Simulation summary

DFT (PBEsol) run on CoAs in Pnma finished: cell length a = 5.245 Å, unit-cell parameter b = 3.426 Å, unit-cell parameter c = 5.729 Å, mass density = 8.637 g/cm^3, average nearest-neighbor distance = 2.280 Å, minimum nearest-neighbour distance = 2.280 Å [measured: a = 5.286, b = 3.488, c = 5.867 Å (diffraction, on the paper's own axes), density 8.22 g/cm³ (orthorhombic, 298 K)]
DFT (PBE) run on antifluorite K2S, substitutional arsenic impurity at the sulfur site, site fraction 1/8 finished: cell length a = 7.526 Å, average nearest-neighbor distance at the 8-coordinate dopant site = 3.357 Å, atomic volume change ΔΩ/Ω0 = 2.659 %
DFT (PBE) run on monoclinic In4P3As in Pm, substitutional nitrogen impurity at the phosphorus site (site 3 of 3), site fraction 1/12 finished: cell length a = 6.901 Å, unit-cell parameter b = 4.197 Å, unit-cell parameter c = 7.278 Å, average nearest-neighbor distance at the 4-coordinate dopant site = 2.258 Å, atomic volume change ΔΩ/Ω0 = -2.901 %
r2SCAN meta-GGA run on tetragonal SrAuSi3 in I4mm, substitutional palladium impurity at the gold site, site fraction 1/5 finished: cell length a = 4.399 Å, unit-cell parameter c = 9.954 Å, average nearest-neighbor distance at the 5-coordinate dopant site = 2.440 Å, atomic volume change ΔΩ/Ω0 = -0.905 %
PBE+D3(BJ) run on O1-NiO2 in P-3m1 finished: cell length a = 2.818 Å, unit-cell parameter c = 4.390 Å, mass density = 4.987 g/cm^3, average nearest-neighbor distance = 1.881 Å, average layer-to-layer distance = 4.390 Å
r2SCAN meta-GGA run on trigonal Sc3AlIn2N6 in P31m finished: cell length a = 6.031 Å, unit-cell parameter c = 5.297 Å
DFT (PBE) run on InAlNSb in R3m finished: cell length a = 3.941 Å, unit-cell parameter c = 19.87 Å
DFT (PBEsol) run on trigonal Sr2PH in P3m1, substitutional calcium impurity at the strontium site (6-fold site), site fraction 1/18 finished: cell length a = 4.384 Å, unit-cell parameter c = 6.833 Å, average nearest-neighbor distance at the 6-coordinate dopant site = 2.875 Å, atomic volume change ΔΩ/Ω0 = -0.822 %
DFT (PBE) run on trigonal GaAlSbBi in P3m1, substitutional lead impurity at the gallium site, at a (0001) biaxial strain of +0.75% (ordered structure's axes), site fraction 1/9 finished: cell length a = 4.494 Å, unit-cell parameter c = 7.386 Å, average nearest-neighbor distance at the 4-coordinate dopant site = 2.998 Å, atomic volume change ΔΩ/Ω0 = 0.673 %
DFT (PBE) run on tetragonal Ag2Zn in I4/mmm finished: cell length a = 2.970 Å, unit-cell parameter c = 11.39 Å
r2SCAN meta-GGA run on orthorhombic Hf4Zr2AlGa in Pmm2 finished: cell length a = 3.146 Å, unit-cell parameter b = 4.965 Å, unit-cell parameter c = 5.300 Å, mass density = 9.959 g/cm^3, average nearest-neighbor distance = 3.013 Å, mean separation ⟨d⟩ between aluminum and its 12 closest neighbors = 3.079 Å
DFT (PBEsol) run on monoclinic PdPt2Co3O6 in C2/m finished: cell length a = 4.869 Å, unit-cell parameter b = 8.434 Å, unit-cell parameter c = 6.112 Å, mass density = 10.56 g/cm^3, average nearest-neighbor distance = 1.910 Å, β (conventional cell) = 105.4 °
DFT (PBE) run on trigonal Cu2InAlSe4 in P-3m1 finished: cell length a = 3.947 Å, unit-cell parameter c = 14.73 Å, mass density = 4.884 g/cm^3, average nearest-neighbor distance = 2.370 Å, minimum nearest-neighbour distance = 2.263 Å
DFT (PBEsol) run on orthorhombic CoNi2Cu in Pmm2 finished: cell length a = 2.452 Å, unit-cell parameter b = 3.521 Å, unit-cell parameter c = 4.920 Å, mass density = 9.380 g/cm^3, average nearest-neighbor distance = 2.427 Å, minimum nearest-neighbour distance = 2.413 Å
DFT-LDA run on tetragonal HfSiO4 in I4_1/amd finished: cell length a = 6.532 Å, unit-cell parameter c = 5.937 Å [measured: a = 6.581, c = 5.967 Å]
DFT (PBEsol) run on orthorhombic NbW2Mo in Pmmm, substitutional tantalum impurity at the niobium site, 12.5% Ta substitution finished: cell length a = 3.169 Å, unit-cell parameter b = 4.471 Å, unit-cell parameter c = 4.509 Å, average nearest-neighbor distance at the 8-coordinate dopant site = 2.751 Å, atomic volume change ΔΩ/Ω0 = -0.008 %
DFT (PBE) run on MgRuSn4 in I4/mcm, Zn substituting for Mg, 1 in 4 finished: cell length a = 6.847 Å, unit-cell parameter c = 11.31 Å, average nearest-neighbor distance at the 10-coordinate dopant site = 2.962 Å, atomic volume change ΔΩ/Ω0 = -0.713 %
DFT (PBEsol) run on rhombohedral InGaO3 in R32 finished: cell length a = 5.284 Å, unit-cell parameter c = 13.92 Å, mass density = 6.886 g/cm^3, average nearest-neighbor distance = 2.031 Å, mean separation ⟨d⟩ between gallium and its 6 closest neighbors = 2.028 Å
DFT (PBE) run on 4H-ZnS in P6_3mc, substitutional antimony impurity at the zinc site (site 1 of 2), site fraction 1/16 finished: cell length a = 3.867 Å, unit-cell parameter c = 12.88 Å, average nearest-neighbor distance at the 4-coordinate dopant site = 2.703 Å, atomic volume change ΔΩ/Ω0 = 3.258 %
PBE+D3(BJ) run on trigonal HfSSe in P3m1 finished: cell length a = 3.660 Å, unit-cell parameter c = 5.913 Å, mass density = 7.009 g/cm^3, average nearest-neighbor distance = 2.583 Å, average layer-to-layer distance = 5.913 Å
DFT (PBE) run on Li3As in Fm-3m finished: cell length a = 6.154 Å, mass density = 2.728 g/cm^3, average nearest-neighbor distance = 2.665 Å, minimum nearest-neighbour distance = 2.665 Å [measured: a = 6.214 Å (powder X-ray diffraction); Li3As (hexagonal, P63/mmc): density 2.42 g/cm³ (calculated density)]
DFT (PBEsol) run on cubic ReSTe in F-43m finished: cell length a = 10.03 Å, mass density = 9.104 g/cm^3, average nearest-neighbor distance = 2.487 Å, minimum nearest-neighbour distance = 2.334 Å [measured: a = 10.057 Å (diffraction)]
DFT (PBE) run on orthorhombic TaMo in Cmmm finished: cell length a = 3.239 Å, unit-cell parameter b = 4.661 Å, unit-cell parameter c = 4.482 Å, mass density = 13.59 g/cm^3, average nearest-neighbor distance = 2.765 Å, minimum nearest-neighbour distance = 2.765 Å
DFT (PBE) run on NaCl-type InTe finished: cell length a = 6.287 Å, mass density = 6.479 g/cm^3, average nearest-neighbor distance = 3.144 Å, mean separation ⟨d⟩ between tellurium and its 6 closest neighbors = 3.144 Å [measured: a = 6.16 Å (NaCl type, made at high pressure and temperature); InTe (I4/mcm): density 6.29 g/cm³ (298 K)]